When PdNb2S6 [C2/m] is calculated with r2SCAN+D3(BJ), the cell length a is 11.80 Å, the unit-cell edge length b is 3.276 Å, the c-axis lattice parameter is 9.938 Å, the mass density is 4.642 g/cm^3, the mean nearest-neighbour distance is 2.399 Å and the conventional-cell β is 115.5 deg.
We ran PBEsol on GaAl5As6 [Pmm2] (-1.2% isotropic strain within the (001) plane) and found that its cell length a is 3.971 Å, its unit-cell edge length b is 11.91 Å, its c-axis lattice parameter is 5.735 Å, its mass density is 4.004 g/cm^3, its mean nearest-neighbour distance is 2.448 Å and its minimum first-shell coordination distance d_min of Al is 2.449 Å.
When RuO4 (ruthenium tetraoxide) [C2/c] (-1% isotropic strain within the (001) plane) is calculated with HSE06+D3, the cell length a is 9.309 Å, the unit-cell edge length b is 4.472 Å, the c-axis lattice parameter is 8.654 Å, the mass density is 3.397 g/cm^3, the mean nearest-neighbour distance is 1.670 Å and the minimum first-shell coordination distance d_min of O is 1.670 Å. As measured, unstrained RuO4 (monoclinic, C2/c) has a density of 3.29 g/cm³ (298 K).
When ordered Hf0.5Zr0.5Ni4As2 [Cmmm] is calculated with r2SCAN, the cell length a is 9.906 Å, the unit-cell edge length b is 9.933 Å, the c-axis lattice parameter is 3.723 Å, the mass density is 9.419 g/cm^3, the mean nearest-neighbour distance is 2.397 Å and the minimum first-shell coordination distance d_min of Ni is 2.321 Å.
When TiRuAl2 [F-43m] (+2.25% isotropic strain within the (111) plane) is calculated with HSE06, the cell length a is 6.160 Å, the mass density is 5.770 g/cm^3, the mean nearest-neighbour distance is 2.596 Å, the minimum first-shell coordination distance d_min of Ti is 2.581 Å, the longest Ti bond length in the first coordination shell is 2.696 Å and the strain along the (111) plane normal is -1.091 %.
When AgZnNbO4 [I-4] is calculated with HSE06, the cell length a is 5.224 Å, the c-axis lattice parameter is 8.684 Å, the mass density is 4.626 g/cm^3, the mean nearest-neighbour distance is 1.938 Å, the minimum first-shell coordination distance d_min of Ag is 2.399 Å and the longest Ag bond length in the first coordination shell is 2.399 Å.
When Ta3N5 (tritantalum pentanitride) [Cmcm] (uniaxial strain ε = +3% along [100]) is calculated with r2SCAN, the cell length a is 3.997 Å, the unit-cell edge length b is 10.15 Å, the c-axis lattice parameter is 10.23 Å, the mass density is 9.810 g/cm^3, the mean nearest-neighbour distance is 2.009 Å and the minimum first-shell coordination distance d_min of N is 1.946 Å. Experiment gives Ta3N5 (Cmcm) a = 3.886, b = 10.212, c = 10.262 Å (diffraction, on the paper's own axes). Experiment gives unstrained Ta3N5 (Cmcm) a density of 9.85 g/cm³.
We ran r2SCAN on Cr4CP3 [C2] (P = 12 GPa) and found that its cell length a is 7.983 Å, its unit-cell edge length b is 7.648 Å, its c-axis lattice parameter is 5.766 Å, its mass density is 6.324 g/cm^3, its mean nearest-neighbour distance is 2.115 Å and its minimum first-shell coordination distance d_min of Cr is 2.013 Å.
We ran PBEsol on Ti4CrC2N3 [I4mm] (remark: not the ground state) and found that its cell length a is 2.963 Å, its c-axis lattice parameter is 20.99 Å, its mass density is 5.577 g/cm^3 and its mean nearest-neighbour distance is 2.068 Å.
When TeF6 [Im-3m] (at 6 GPa) is calculated with HSE06+D3, the cell length a is 5.876 Å, the mass density is 3.954 g/cm^3, the mean nearest-neighbour distance is 1.812 Å and the ⟨dNN⟩ (Te site, 6-fold coordination) is 1.812 Å. In the lab, TeF6 (phase not stated) at ambient pressure shows a density of 4.009 g/cm³ (82 K, solid at -191 C).
We ran r2SCAN on HfTi2Cr2N5 [R3m] (+0.8% isotropic strain within the (0001) plane) and found that its cell length a is 3.067 Å, its c-axis lattice parameter is 36.29 Å, its mass density is 7.553 g/cm^3, its mean nearest-neighbour distance is 2.126 Å, its minimum first-shell coordination distance d_min of Hf is 2.201 Å and its longest Hf bond length in the first coordination shell is 2.204 Å.
When CoPd5 [R32] (P = 3 GPa) is calculated with PBEsol, the cell length a is 4.662 Å, the c-axis lattice parameter is 13.25 Å, the mass density is 11.80 g/cm^3, the mean nearest-neighbour distance is 2.684 Å, the minimum first-shell coordination distance d_min of Co is 2.692 Å and the longest Co bond length in the first coordination shell is 2.696 Å.
When C20H14N2 [P-1] (P = 3 GPa) is calculated with HSE06+D3, the cell length a is 5.473 Å, the unit-cell edge length b is 8.262 Å, the c-axis lattice parameter is 12.76 Å, the mass density is 1.644 g/cm^3, the mean nearest-neighbour distance is 1.140 Å and the minimum first-shell coordination distance d_min of C is 1.078 Å. In the lab, C20H14N2 (P-1) shows a = 5.75, b = 8.853, c = 13.142 Å (single crystal, 293 K, single-crystal X-ray diffraction, on the paper's own axes).
We ran r2SCAN on Mg3La3Pt2Pd [P-62m] (-0.5% isotropic strain within the (0001) plane) and found that its cell length a is 7.665 Å, its c-axis lattice parameter is 4.164 Å, its mass density is 7.731 g/cm^3, its mean nearest-neighbour distance is 2.925 Å, its minimum first-shell coordination distance d_min of Mg is 2.754 Å and its longest Mg bond length in the first coordination shell is 3.483 Å.
We ran r2SCAN on RhSn2 [I4/mcm] (+1% biaxial strain in the (110) plane) and found that its cell length a is 6.443 Å, its c-axis lattice parameter is 5.785 Å, its mass density is 9.413 g/cm^3, its mean nearest-neighbour distance is 2.809 Å, its minimum first-shell coordination distance d_min of Sn is 2.800 Å and its longest Sn bond length in the first coordination shell is 3.574 Å. In experiments on unstrained RhSn2 (CoGe2 type), the density is 9.39 g/cm³ (low-temperature form). In experiments on unstrained RhSn2 (CuAl2 type (C16), I4/mcm), a = 6.398, c = 5.643 Å (high-temperature modification, X-ray diffraction).
We ran r2SCAN on ordered BaCaCdAs0.5P0.5Bi [Cm] and found that its cell length a is 18.76 Å, its unit-cell edge length b is 4.578 Å, its c-axis lattice parameter is 7.294 Å, its mass density is 5.849 g/cm^3, its mean nearest-neighbour distance is 2.981 Å and its conventional-cell β is 90.18 deg.
When W (wolfram) [Im-3m] is calculated with r2SCAN, the cell length a is 3.173 Å, the mass density is 19.12 g/cm^3, the mean nearest-neighbour distance is 2.748 Å, the minimum first-shell coordination distance d_min of W is 2.748 Å and the longest W bond length in the first coordination shell is 2.748 Å. In the lab, it shows a = 3.16 Å (bcc, 298 K) and a density of 19000 kg/m³, or 19 g/cm³ (293 K).
We ran r2SCAN on ordered Sc4Sn0.5Ge1.5N [Amm2] and found that its cell length a is 6.046 Å, its unit-cell edge length b is 6.044 Å, its c-axis lattice parameter is 14.42 Å, its mass density is 4.565 g/cm^3 and its mean nearest-neighbour distance is 2.391 Å.
When Co4Ag3Al [Cm] (spin polarisation off) is calculated with r2SCAN, the cell length a is 8.950 Å, the unit-cell edge length b is 2.720 Å, the c-axis lattice parameter is 9.073 Å, the mass density is 9.232 g/cm^3 and the mean nearest-neighbour distance is 2.475 Å.
We ran r2SCAN on Sc6BC [P2/m] (-1.6% isotropic strain within the (001) plane) and found that its cell length a is 5.976 Å, its unit-cell edge length b is 3.201 Å, its c-axis lattice parameter is 8.506 Å, its mass density is 3.019 g/cm^3, its mean nearest-neighbour distance is 2.509 Å and its minimum first-shell coordination distance d_min of B is 2.370 Å.
When Ca2Zn7Al [P-4m2] is calculated with PBEsol (remark: doubtful: the k-mesh, or the interpolation on it, may be too coarse), the cell length a is 4.032 Å and the c-axis lattice parameter is 11.20 Å.
We ran r2SCAN on Ta6VFe [Fmmm] and found that its cell length a is 6.356 Å, its unit-cell edge length b is 6.360 Å, its c-axis lattice parameter is 13.03 Å, its mass density is 15.04 g/cm^3 and its mean nearest-neighbour distance is 2.738 Å.
When Mg5MnS6 [C2/m] is calculated with r2SCAN, the cell length a is 6.360 Å, the unit-cell edge length b is 11.02 Å, the c-axis lattice parameter is 6.360 Å, the mass density is 2.915 g/cm^3, the mean nearest-neighbour distance is 2.595 Å and the conventional-cell β is 109.5 deg.
We ran r2SCAN on InSb (indium monoantimonide) [Cmcm] (P = 2 GPa) and found that its cell length a is 6.009 Å, its unit-cell edge length b is 6.197 Å, its c-axis lattice parameter is 17.46 Å, its mass density is 7.249 g/cm^3, its mean nearest-neighbour distance is 2.963 Å and its minimum first-shell coordination distance d_min of Sb is 2.906 Å. As measured, InSb (F-43m) at ambient pressure has a density of 5.78 g/cm³ (300 K).